Computed values

[DFT (r2SCAN)] TiCoAl2 (Fm-3m), at 4.5 GPa (remark: doubtful): net magnetic moment = 0.39 μB/atom
[DFT (PBEsol)] Ge2N2O (Cmc2_1, orthorhombic): theoretical smallest direct gap = 2.706 eV
[DFT (LDA)] MgSn2CdO4 (Imm2, orthorhombic) (remark: doubtful): hole mass (harmonic mean over directions) = 0.907 m_e
[PBE+D3(BJ)] Ga2Se2Te (R3m, rhombohedral): volume = 23.0 Å³/atom; vs experiment: Ga2Se2Te (I41md): volume = 28.26 Å³/atom (diffraction)
[vdW-DF] Rb2SiF6 (Fm-3m, cubic), uniaxial strain ε = -1% along [111]: energy relative to the unstrained cell = 0.179 meV/atom, uniaxial stress, positive in tension = -0.288 GPa
[SevenNet-l3i5 (machine-learned potential)] hexagonal-diamond Ge, biaxial ε_∥ = -0.75%, (0001) plane: volume = 23.7 Å³/atom; vs experiment: unstrained Ge (Fd-3m): volume = 22.63 Å³/atom (diffraction)
[PBE+D3(BJ)] MoSSe (P-6m2): lowest optical phonon at the zone centre (negative if imaginary) = 34.07 cm⁻¹
[PET-OMAD-S (machine-learned potential)] ZnCd2Se3 (P3m1, trigonal): volume = 26.2 Å³/atom
[DFT (LDA)] ordered MoS0.5Se1.5, sheet, in-plane ε_xx = ε_yy = +0.8%: mean electron effective mass = 0.56 m_e
[PBEsol+D3(BJ)] Sn2PbBaO6 (P4/mmm, tetragonal): theoretical smallest direct gap = 1.829 eV
[PET-OMat-S (machine-learned potential)] WNb2Ta2B5 (R-3m, rhombohedral): volume = 12.0 Å³/atom
[MACE-MPA-0 (machine-learned potential)] CdPbTe2 (P-6m2, hexagonal) (remark: doubtful: it includes the strain energy of another functional's geometry): formation energy = -0.26 eV/atom
[PBE+U] Fe2BaB2O6 (I4/mcm, tetragonal): lattice constant a = 9.412 Å, lattice constant c = 7.310 Å
[SevenNet-0 (machine-learned potential)] PbRuBa2O6 (P4/mmm, tetragonal), uniaxial strain ε = +3.6% along [100]: energy relative to the unstrained cell = 8.446 meV/atom, uniaxial stress, positive in tension = 4.801 GPa
[SevenNet-l3i5 (machine-learned potential)] Sc3GaO6 (R3, rhombohedral): formation energy = -3.07 eV/atom
[GFN1-xTB (tight binding)] Zr2WMoS8 (Pm), +3% biaxial strain in the (001) plane (remark: doubtful: it relaxed to a cell whose proportions differ from the given one's by over 8%): volume = 20.0 Å³/atom
[DFT (PBEsol)] NaLiNb2O6 (Cmmm): theoretical band gap = 1.62 eV
[DFT (PBE)] WRuIr2O8 (Cmmm): elastic Debye temperature = 450.8 K
[DFT (PBEsol)] PbBi5 (P-62m), at 4.5 GPa: theoretical band gap = 0.00 eV
[DFT (r2SCAN)] Mn2CaF10 (C2, monoclinic): largest spin moment on one atom = 2.750 μB
[PET-OMat-S (machine-learned potential)] Cr2ZnTe4 (Fd-3m, cubic): longitudinal speed of sound in a polycrystal = 3.652 km/s, transverse speed of sound in a polycrystal = 1.902 km/s, elastic Debye temperature = 212.0 K
[DFT (r2SCAN)] Os3LuB2 (P6/mmm, hexagonal), biaxial ε_∥ = -1.6%, (10-10) plane: theoretical band gap = 0.00 eV; vs experiment: unstrained Os3LuB2 (CaCu5 type, P6/mmm): band gap = 0 eV (a metal, no gap)
[DFT (PBE)] GeC (Pm), -1% uniaxial strain along [100]: volume = 12.7 Å³/atom
[DFT (PBEsol)] V2WNbS8 (Imm2, orthorhombic): theoretical band gap = 0.00 eV
[DFT (PBEsol)] WS2 (P4_2/mnm, tetragonal): formation energy = -0.47 eV/atom; vs experiment: WS2 (C7, P63/mmc): formation enthalpy = -259.4 kJ/mol (298.15 K)
[MACE-MPA-0 (machine-learned potential)] TiSiO4 (C2, monoclinic), biaxial ε_∥ = +1.5%, (001) plane: mean in-plane stress, positive in tension = 0.514 GPa
[DFT (PBE)] hcp Hf (P6_3/mmc, hexagonal): elastic Debye temperature = 241.6 K; vs experiment: Debye temperature = 252 K (low-temperature value)
[bond-order (force field)] zinc-blende CdTe (F-43m), +0.5% uniaxial strain along [111] (remark: without LO-TO splitting): highest zone-center phonon frequency = 184 cm-1; vs experiment: unstrained CdTe (F-43m): highest zone-centre phonon = 141 cm⁻¹ (Raman scattering)
[DFT (LDA)] ordered Sn0.5Ge0.5S2 (P3m1, trigonal): volume = 20.3 Å³/atom
[PBE+U] KLiMn3O6 (C2), at 4 GPa: mean electron effective mass = 2.02 m_e
[DFT (PBE)] Ru2NbTi (Fm-3m, cubic): lattice constant a = 6.255 Å, density = 9.306 g/cm³, mean distance to the nearest neighbour = 2.709 Å
[hybrid DFT (HSE06)] HfSi3O8 (C2, monoclinic): theoretical band gap = 6.78 eV